Simulation summary

[HSE06] NdSF [P4/nmm] (remark: 4f levels left out): calculated least direct gap = 2.15 eV; vs experiment: smallest direct gap = 2.68 eV (optical)
[HSE06] magnesium mercury selenide (MgHgSe2) [Pna21]: calculated least direct gap = 1.75 eV, calculated band gap with spin-orbit coupling = 1.64 eV, calculated least direct gap with spin-orbit coupling = 1.64 eV
[HSE06] strontium titanium oxide (SrTiO3) [R-3]: calculated least direct gap = 5.42 eV, calculated band gap with spin-orbit coupling = 5.40 eV; vs experiment: SrTiO3 (Pm-3m): band gap = 3.2 eV (powder, photoelectrochemical photocurrent spectrum); SrTiO3 (cubic perovskite, Pm-3m): smallest direct gap = 3.75 eV (Γ-Γ)
[HSE06] AlI2Cl [Cm]: calculated least direct gap = 3.45 eV, calculated band gap with spin-orbit coupling = 3.31 eV, calculated least direct gap with spin-orbit coupling = 3.35 eV